DFT results

AgGa2AsSe2 (I-4m2) | r²SCAN+rVV10 | volume 24 Å³ per atom
Ba11In6O3 (I4/mcm) | DFT-r2SCAN | magnetic moment per atom 0.0 μ_B/atom
chalcopyrite MgSiAs2 | DD-r²SCANH with spin-orbit coupling | calculated VBM–CBM gap 2.0 eV [experiment: optical gap 1.83 eV (at an unstated temperature)]
CaF2-type PtAl2, neutral vacancy on the Al sublattice | r²SCAN with the RPA's correction | RPA-corrected vacancy formation energy of the least electronegative element 2.53 eV
CaAl2Se2S2 (Cccm) | r²SCAN+rVV10 | crystal density 3.22 g/cm^3 | energy relative to competing phases 16 meV/atom | cohesion energy 4.54 eV/atom
Pt13B2 (P-1) | DFT (LDA) | calculated VBM–CBM gap 0.0 eV
CaCd2O3 (P-3m1) | DFT-HSE06 | calculated direct band gap 2.33 eV
Sb(BF4)F4 (Cmcm) | r²SCAN+rVV10 | calculated VBM–CBM gap 5.5 eV